Calculated properties

In the lab, GaP0.5As0.5 (alloy, F-43m) shows a band gap of 2.05 eV. GW (G0W0 from PBE) predicts that Ga2PAs (P3m1) has a computed Eg of 1.6 eV.
LDA gives spinel cadmium indate (Fd-3m) a computed Eg of 1.0 eV.
PBE predicts that GeSi2N4 (R3m) has a computed Eg of 2.7 eV.
B3LYP predicts that Cs3BrI2 (I4/mmm) (-2.25% equibiaxial strain in (001), other strain components zero) has a computed Eg of 5.4 eV.
PBEsol predicts that Co2InNi (Cmmm) (at the lattice parameters of Co2PdNi) has a computed Eg of 0.0 eV.
In the lab, unstrained Cs2SnBr3I3 (cubic, Fm-3m) shows a band gap of 1.43 eV. GLLB-SC gives Cs2SnBr3I3 (R3m) (+2% biaxial strain in the (11-20) plane) a computed Eg of 1.6 eV.
Experimentally, Ga3AlN4 (alloy, P63mc) has a band gap of 3.95 eV (film, 106 nm, 300 K, spectroscopic ellipsometry). HSE06 predicts that Ga3AlN4 (P3m1) has a computed Eg of 3.6 eV.
Experiment gives Si3N4 (P31c) an optical gap of 5.6 eV (powder, diffuse reflectance edge). PW91 gives α-silicon nitride a computed Eg of 4.5 eV.
PBEsol predicts that NbHfSi2 (Pmmn) has a computed Eg of 0.0 eV.
In the lab, GaAl3O6 (alloy, R-3c) shows a band gap of 7.88 eV (film, XPS energy-loss onset). PBEsol predicts that GaAl3O6 (R3) has a computed Eg of 4.8 eV.
GW (G0W0 from PBE) gives GaAl2PAs2 (I-4m2) a computed Eg of 2.0 eV.
PW91 predicts that MgZnSi2N4 (Pc) (+3.6% shear strain between [010] and [001]) has a computed Eg of 3.4 eV.